Calculated properties

With PBEsol, we obtain for TiSiC2 in No. 186 (under biaxial strain of +1.5% in the (0001) plane) an average volume per atom of 11.8 Å^3/atom.
When unstrained CdO (Fm-3m) is measured, the volume is 12.95 Å³/atom (diffraction). With PBE, we obtain for rock-salt CdO (+0.8% [110] uniaxial strain) an average volume per atom of 13.7 Å^3/atom.
With PET-OMat-S (machine-learned potential), we obtain for TiAl in P-6m2 (-1.6% biaxial strain in the (11-20) plane) an average volume per atom of 16.4 Å^3/atom.
With r2SCAN, we obtain for Ta2Mo2TiC5 in No. 139 an average volume per atom of 10.7 Å^3/atom.
With PET-MAD-S 1.6 (machine-learned potential), we obtain for BaPd2CSe in No. 99 (under biaxial strain of +2% in the (100) plane) an average volume per atom of 20.1 Å^3/atom.
Calculations on RbScCuN2 in No. 115 with LDA yield an average volume per atom of 17.6 Å^3/atom.
Calculations on Zr3Al3C5 in P63/mmc with r2SCAN yield an average volume per atom of 12.2 Å^3/atom.
Calculations on ordered Ge0.3125Si0.6875 in No. 6 (under biaxial strain of +0.5% in the (001) plane) with PBE yield an average volume per atom of 21.6 Å^3/atom.
Experiment gives CuGa2 (P4/mmm) a volume of 15.59 Å³/atom (diffraction). Calculations on theta-CuGa2 in P4/mmm with PBE yield an average volume per atom of 16.0 Å^3/atom.
With PET-OMAD-S (machine-learned potential), we obtain for PtCu5 in C2/m (+1% uniaxial strain along [001]) an average volume per atom of 12.1 Å^3/atom.
When PdGe (Pnma) is measured, the volume is 15.75 Å³/atom (diffraction). Calculations on PdGe in P213 with SevenNet-0 (machine-learned potential) yield an average volume per atom of 16.3 Å^3/atom.
With MACE-MPA-0 (machine-learned potential), we obtain for KLaSn2O6 in No. 25 an average volume per atom of 13.8 Å^3/atom.
Calculations on 1T-HfS2 in No. 164 with PBE+D3(BJ) yield an average volume per atom of 21.5 Å^3/atom.
Calculations on Ag2PbAsI in No. 156 with PBE+D3 yield an average volume per atom of 27.9 Å^3/atom.
Calculations on ZrGe3O8 in No. 6 with PBEsol yield an average volume per atom of 13.5 Å^3/atom.
In experiments on unstrained TiOCl (Pmmn), the volume is 17.06 Å³/atom (diffraction). With r²SCAN+D3(BJ), we obtain for TiOCl in No. 59 (under biaxial strain of -3% in the (001) plane) an average volume per atom of 15.7 Å^3/atom.
In experiments on unstrained Si (Ia-3), the volume is 18.26 Å³/atom (diffraction). With LDA, we obtain for Si in No. 206 (under biaxial strain of +3% in the (001) plane) an average volume per atom of 18.5 Å^3/atom.
Calculations on ScInO3 in No. 155 (under biaxial strain of -3% in the (0001) plane) with PBEsol yield an average volume per atom of 11.9 Å^3/atom.
Calculations on Ba3HfTi2O9 in No. 25 (+0.8% [010] uniaxial strain) with SevenNet-0 (machine-learned potential) yield an average volume per atom of 14.0 Å^3/atom.
Calculations on CaLa2S4 in No. 122 with PET-MAD-S 1.6 (machine-learned potential) yield an average volume per atom of 23.7 Å^3/atom.
With PBEsol, we obtain for MnNiAl2 in No. 123 an average volume per atom of 11.9 Å^3/atom.
Calculations on ZrTa in P-3m1 with PBE yield an average volume per atom of 20.6 Å^3/atom.
Calculations on Sc4CuAgAl2 in No. 123 (under biaxial strain of +2% in the (001) plane) with MACE-MPA-0 (machine-learned potential) yield an average volume per atom of 19.7 Å^3/atom.
Calculations on MoRuN2 in No. 156 (at p = 20 GPa) with r2SCAN yield an average volume per atom of 9.6 Å^3/atom.